Within PBE+D3(BJ), trigonal NbSeTe in P3m1, No. 156 (biaxially strained by +2.25% in the (0001) plane, cell otherwise fixed) is found to have a mean NN distance of 2.688 Å, a shortest Nb–neighbor distance in the first coordination shell of 2.604 Å and a largest Nb–ligand distance in the first coordination shell of 2.810 Å.

hexagonal AlBNP in P-6m2, No. 187 (at p = 1 GPa) was studied in PBE+D3(BJ), where its V/N equals 14.4 Å^3/atom.

Within GGA-PBEsol, NbIr3 in Pm-3m is found to have a ρ of 19.01 g/cm3, a mean NN distance of 2.745 Å, a cell length a of 3.881 Å and a mean bond length between the Nb site and its 12 nearest neighbours of 2.745 Å. Measurements on NbIr3 (Pm-3m) find a density of 18.8 g/cm³ (L12) and a = 3.893 Å (diffraction).

Within PET-OMat-S (machine-learned potential), hexagonal Co-Pd compound CoPd in P-6m2, No. 187 (uniaxial [11-20] strain of -1.2%) is found to have a V/N of 13.3 Å^3/atom.

Within PBE+D3(BJ), tetragonal zinc oxide (ZnO) in P4/nmm, No. 129 is found to have a ρ of 5.013 g/cm3, a mean NN distance of 2.009 Å, a cell length a of 3.974 Å, a cell parameter along the c axis of 3.414 Å and a mean bond length between the Zn site and its 4 nearest neighbours of 2.009 Å. As measured, ZnO (P63mc) has a density of 5.66 g/cm³ (300 K).

orthorhombic Sr-Hf-Pt-Ga compound SrHfPt2Ga2 in Imm2, No. 44 (at p = 0.5 GPa) was studied in GGA-PBE, where its V/N equals 20.6 Å^3/atom.

Within r²SCAN, hexagonal SiSn in P6_3/mmc, No. 194 is found to have a ρ of 5.418 g/cm3, a mean NN distance of 2.828 Å, a cell length a of 3.875 Å, a cell parameter along the c axis of 6.921 Å and a shortest Sn–X distance (X any atom) of 2.828 Å.

Within GW (G₀W₀@PBE), rhombohedral GaAlSb2 (gallium aluminum antimonide) in R3m, No. 160 is found to have a calculated E_g (direct) of 0.658 eV.